At the r2SCAN meta-GGA level, URhSn in #189 shows a volume of 21.4 Å³ per atom.
According to DFT (PBE), LiBH4 in R3m has a volume of 8.8 Å³ per atom.
At the r2SCAN+rVV10 level, Sr$_2$AuSb in #225 shows a volume of 30.1 Å³ per atom.
According to DFT (PBE), KClO$_3$ (potassium chlorate) in #198 has a volume of 19.9 Å³ per atom. Experiment gives KClO3 (P21/m) a volume of 17.05 Å³/atom (diffraction).
According to r2SCAN meta-GGA, Sc3Ir2PdAl3 in P-62m has a volume of 17.2 Å³ per atom.
According to r2SCAN meta-GGA, Si$_4$ON$_4$ in #25 has a volume of 12.3 Å³ per atom.
At the r2SCAN meta-GGA level, CuNiF$_6$ in #2 shows a volume of 10.8 Å³ per atom.
According to r2SCAN+rVV10, Cu$_2$GaSe$_2$I in #119 has a volume of 23.1 Å³ per atom.